{"compound": "Hf3VN", "space_group": "Pm-3m", "system": "on the lattice of Hf3TiN", "method": "DFT-r2SCAN", "remark": "doubtful", "magnetic moment [Bohr magnetons per atom]": 0.29}
{"compound": "Rh2Pd3", "space_group": "I4/mmm", "system": "on the lattice of Rh2Ni3", "method": "r²SCAN+rVV10", "remark": "doubtful: the cells may be in different spin or electronic states, so their differences needn't come from the stated change", "average DOS within approximately ±0.2 eV of the Fermi level [states/eV per atom]": 1.318}
{"compound": "ordered CuIn0.5Al0.5TeSe", "space_group": "P1", "method": "DFT-HSE06", "crystal density [g cm⁻³]": 5.418, "mean nearest-neighbour distance [angstrom]": 2.500, "lattice parameter a [angstrom]": 5.942, "b [angstrom]": 5.949, "unit-cell edge length c [angstrom]": 7.217, "mean Al-site bond distance (CN = 4) [angstrom]": 2.525}
{"compound": "KH2SI", "space_group": "Pmma", "method": "DFT-PBEsol", "volume [Å³ per atom]": 29.0}
{"compound": "ZrRu2Zn", "space_group": "P4/mmm", "method": "DFT-HSE06", "bulk modulus B [GPa]": 196}
{"compound": "ordered BeSnP0.5As1.5", "space_group": "C2", "system": "-1.5% biaxial strain in the (001) plane", "method": "DFT-r2SCAN", "strain-induced change in total energy [meV atom⁻¹]": 4.448, "mean in-plane stress (negative in compression) [GPa]": -2.245}
{"compound": "MgAgCl3", "space_group": "P-31m", "system": "+2.4% biaxial strain in the (11-20) plane", "method": "DFT-HSE06", "computed Eg^dir [eV]": 4.601}
{"compound": "D022 TaAl3", "system": "-1% biaxial strain in the (100) plane", "method": "EAM (force field)", "lowest zone-center optical phonon frequency (negative if imaginary) [1/cm]": 114.2}
{"compound": "NbCdBr4", "space_group": "C2/m", "method": "HSE06+D3(BJ)", "computed bandgap energy [eV]": 0.00}
{"compound": "ordered Sc0.25Ga0.5Al0.25N", "space_group": "R-3m", "system": "on the lattice of ScIn2AlN4", "method": "HSE12", "computed Eg^dir [eV]": 3.148}
{"compound": "Pt2AgCu5", "space_group": "I4/mmm", "method": "PET-OMAD-S (machine-learned potential)", "remark": "without LO-TO splitting", "highest phonon wavenumber at q = 0 (without LO–TO splitting) [1/cm]": 254}
{"compound": "BeMg2ZnTe4", "space_group": "P-42m", "method": "DFT-PBEsol", "static εr": 9.3}
{"compound": "Sn3PO4F3", "space_group": "R3", "experimental value": "optical gap 4.31 eV (at room temperature, by diffuse reflectance, on a powder)", "method": "DFT (LDA)", "computed bandgap energy [eV]": 3.70}
{"compound": "AgTlTe", "space_group": "Cmcm", "experimental value": "AgTlTe (Pnma): formation enthalpy -64 kJ/mol (at 298 K, by electromotive force measurements)", "method": "rMS-RPBEl", "remark": "doubtful: it includes the strain energy of another functional's geometry", "enthalpy of formation [eV atom⁻¹]": -0.20}
{"compound": "chalcopyrite CuGaSe2", "space_group": "I-42d", "system": "at 1 GPa", "method": "DFT-r2SCAN", "Hill shear modulus [GPa]": 32.58, "Hill-averaged Young's modulus [GPa]": 85.33, "C11 [GPa]": 101.4, "C12 [GPa]": 60.34, "C13 [GPa]": 61.54}
{"compound": "rhombohedral BS", "experimental value": "optical gap 3.1 eV (rhombohedral (r-BS), powder, absorption onset at 400 nm, p-type, UV-vis absorption)", "method": "DD-r²SCANH", "computed bandgap energy [eV]": 3.18}